Calculated properties

Fe5Co2 in Fmmm, +0.8% biaxial strain in the (001) plane | MACE-MPA-0 (machine-learned potential) | volume 11.8 Å³ per atom
normal spinel MnGa2O4 | PBEsol | volume 10.7 Å³ per atom
SrHF in F-43m, -0.75% (001) biaxial strain | AM05 | volume 16.1 Å³ per atom
Ti4CN3 in Cmmm, under uniaxial strain of +0.8% in the [001] direction | GFN1-xTB (tight binding) | volume 9.4 Å³ per atom
α-Ta | PBE | volume 18.3 Å³ per atom [lab value: volume = 18.01 Å³/atom (diffraction)]
2H-WSe2 in P63/mmc | LDA | volume 19.6 Å³ per atom [lab value: volume = 20.26 Å³/atom (diffraction)]
PtPdCo2 in C2/m | PBEsol | volume 12.9 Å³ per atom
Cd3ZnSe4 in Pm, under uniaxial strain of +0.8% in the [100] direction | r²SCAN | volume 27.4 Å³ per atom
Ni2GeSi in Pmn2_1, under uniaxial strain of -2.4% in the [100] direction | SevenNet-0 (machine-learned potential) | volume 12.9 Å³ per atom
Hf2CoNi2Si4 in Imm2, at 6 GPa | PBE | volume 14.2 Å³ per atom
Zr2WMoS8 in P3m1 | PBE+D3(BJ) | volume 19.3 Å³ per atom
Cd3ZnTe2Se2 in Pm, -1.5% biaxial strain in the (001) plane | PBEsol | volume 28.9 Å³ per atom
CrTiCN in Cm | PBEsol | volume 9.0 Å³ per atom
Rb2LiBiCl6 in P4/mmm | PET-OMat-S (machine-learned potential) | volume 32.4 Å³ per atom
MnRuPtNi9 in P4mm | MACE-MPA-0 (machine-learned potential) | volume 11.8 Å³ per atom
BaHfAg2Sb4 in P4mm | PET-OMAD-S (machine-learned potential) | volume 25.2 Å³ per atom
lonsdaleite Ge | r²SCAN | volume 22.9 Å³ per atom [lab value: Ge (Fd-3m): volume = 22.64 Å³/atom (298 K, diffraction)]
Ga2AlP3 in I-4m2, -2.4% (001) biaxial strain | r²SCAN | volume 20.0 Å³ per atom
MgSnV2O8 in Amm2 | PBE | volume 12.5 Å³ per atom
SrLuCuS3 in Cmcm | PET-OMAD-S (machine-learned potential) | volume 20.4 Å³ per atom [lab value: volume = 21.15 Å³/atom (298 K, diffraction)]
Mo in Fm-3m | PBEsol | volume 15.5 Å³ per atom [lab value: Mo (Im-3m): volume = 15.58 Å³/atom (diffraction)]
Ge2Si3 in C2/m | PET-OMat-S (machine-learned potential) | volume 21.6 Å³ per atom
K3Bi in Fm-3m, at 2 GPa | LDA | volume 32.7 Å³ per atom [lab value: K3Bi (P63/mmc) at ambient pressure: volume = 45.17 Å³/atom (diffraction)]
Pb2F2ClBr in P4mm, +1.5% uniaxial strain along [100] | PET-MAD-S 1.6 (machine-learned potential) | volume 21.7 Å³ per atom